First-principles data

According to DFT-PBE, ordered LiTa0.5Nb0.5O3 [No. 148] has a mean atomic volume of 10.9 Å³/atom.

At the SevenNet-0 (machine-learned potential) level, Sr2HfSnO6 [No. 87] shows a mean atomic volume of 13.8 Å³/atom.

At the DFT (LDA) level, zinc-blende GaSb [F-43m] (+3% uniaxial strain along [110]) shows a mean atomic volume of 28.0 Å³/atom.

At the DFT-PBE level, δ2-MoN (+3% uniaxial strain along [11-20]) shows a mean atomic volume of 10.3 Å³/atom. In the lab, unstrained MoN (P63mc) shows a volume of 10.01 Å³/atom (diffraction).

According to DFT-PBEsol, CaMg2Sb2 [P-3m1] (+2.4% uniaxial strain along [1-100]) has a mean atomic volume of 28.1 Å³/atom. In the lab, unstrained CaMg2Sb2 (P-3m1) shows a volume of 28.51 Å³/atom (diffraction).

At the PET-MAD-S 1.6 (machine-learned potential) level, YGaSc2In2N6 [No. 5] (at 2 GPa) shows a mean atomic volume of 11.9 Å³/atom.

According to MACE-MPA-0 (machine-learned potential), Al3AsSb2 [No. 156] has a mean atomic volume of 27.6 Å³/atom.

At the DFT-PBE level, WMo2 [No. 69] (+1.5% biaxial strain in the (001) plane) shows a mean atomic volume of 16.2 Å³/atom.

According to DFT-PBE, CuAu-ordered In0.5Ga0.5Sb [No. 115] has a mean atomic volume of 33.1 Å³/atom.

At the DFT-PBE level, Ru2CTe [No. 31] (-1.6% biaxial strain in the (001) plane) shows a mean atomic volume of 15.5 Å³/atom.

According to DFT (r2SCAN), bcc Ti has a mean atomic volume of 17.2 Å³/atom. When it is measured, the volume is 17.68 Å³/atom (298 K, diffraction).

At the DFT-PBEsol level, ordered HgS0.5Se0.5 [No. 156] (+1% biaxial strain in the (0001) plane) shows a mean atomic volume of 27.6 Å³/atom.

According to MACE-MPA-0+D3(BJ) (machine-learned potential), ScPb2TaO6 [No. 25] has a mean atomic volume of 13.9 Å³/atom.

According to rev-vdW-DF2, PdWS3Se [No. 156] has a mean atomic volume of 19.0 Å³/atom.

According to DFT-PBEsol, Si8C5Ge3 [No. 6] (at 10 GPa) has a mean atomic volume of 12.5 Å³/atom.

At the DFT-PBE level, TaW3Mo3 [No. 8] (-0.5% biaxial strain in the (001) plane) shows a mean atomic volume of 16.1 Å³/atom.

At the rev-vdW-DF2 level, HfPtS2Se2 [P-3m1] shows a mean atomic volume of 22.2 Å³/atom.

At the rSCAN level, Si2GeSn [R3m] (+0.8% uniaxial strain along [1-100]) shows a mean atomic volume of 24.5 Å³/atom.

According to DFT-PBEsol, CuInW2O8 [No. 15] (+1% biaxial strain in the (001) plane) has a mean atomic volume of 11.7 Å³/atom. Measurements on unstrained CuInW2O8 (C2/c) find a volume of 11.68 Å³/atom (diffraction).

According to MACE-MPA-0 (machine-learned potential), Fe [No. 229] (-1.6% biaxial strain in the (001) plane) has a mean atomic volume of 11.7 Å³/atom. As measured, unstrained Fe (Im-3m) has a volume of 11.73 Å³/atom (diffraction).

According to PBE+D3(BJ), NbW2MoS8 [No. 25] (-1% biaxial strain in the (010) plane) has a mean atomic volume of 17.3 Å³/atom.

According to DFT (LDA), TiSi2O6 [No. 21] has a mean atomic volume of 15.5 Å³/atom.

According to PBE+U, MnZn2O3 [No. 71] has a mean atomic volume of 10.6 Å³/atom.

At the PBE+D3(BJ) level, BiSbSe3 [No. 8] (at 3 GPa) shows a mean atomic volume of 24.8 Å³/atom.